DFT results

cubic HgTe (F-43m, #216) (at 8 GPa) was studied in DFT-PBEsol (remark: without LO-TO splitting), where its top optical phonon equals 146 cm⁻¹. Experiment gives HgTe (zinc blende, F-43m) a highest zone-centre phonon of 116 cm⁻¹ (film, 1.5 K, resonant Raman scattering). anatase TiO2 (+2% biaxial strain in the (001) plane) was studied in GFN1-xTB (tight binding), where its volume equals 10 Å³ per atom. Measurements on unstrained TiO2 (I41/amd) find a volume of 12.01 Å³/atom (diffraction). Within PET-OMAD-S (machine-learned potential), alpha-Al (at 2.5 GPa) is found to have a volume of 16 Å³ per atom. Measurements on Al (Fm-3m) at ambient pressure find a volume of 16.41 Å³/atom (diffraction). Within DFT-PBE, TiSi3C4 (P-4m2) (-1% biaxial strain in the (001) plane) is found to have a volume of 11 Å³ per atom. rutile RhO2 (at 1.5 GPa) was studied in DFT-PBEsol, where its change in volume equals -0.561 %. As2 Ba1 Cd2 (P-3m1, #164) (on the lattice of BaCd2P2) was studied in DFT-PBE, where its calculated band gap equals 0.6 eV. In the lab, unstrained As2 Ba1 Cd2 (P-3m1) shows a band gap of 0.73 eV (powder, photoluminescence). beta-brass (ZnCu) was studied in DFT-PBEsol, where its electron-phonon coupling constant λ equals 0.318 and its electrons' mean free path at 300 K equals 16.58 nm. As2 In3 N1 (I-4m2, #119) was studied in DFT-PBEsol, where its shear modulus (Hill average) equals 27.28 GPa, its Young's modulus (Hill average) equals 72.66 GPa, its elastic constant C11 equals 117.7 GPa, its elastic constant C12 equals 45.20 GPa, its elastic constant C13 equals 59.21 GPa and its elastic constant C33 equals 88.08 GPa. half-Heusler TiNiSn (F-43m, #216) was studied in PET-OMat-S (machine-learned potential), where its volume equals 18 Å³ per atom. Experimentally, it has a volume of 17.47 Å³/atom (diffraction). Within HSE06@PBE, CdCl2-type CdBr2 is found to have a calculated smallest direct gap of 3.992 eV. Experimentally, it has a band gap of 4.5 eV. Within DFT-PBE, Mo2 Nb1 Ti1 (Fm-3m, #225) (remark: doubtful) is found to have a density of states within about 0.2 eV of the Fermi level of 1.093 states/eV per atom. Within PET-OMAD-S (machine-learned potential), In2NAs (P-4m2) is found to have a volume of 21 Å³ per atom.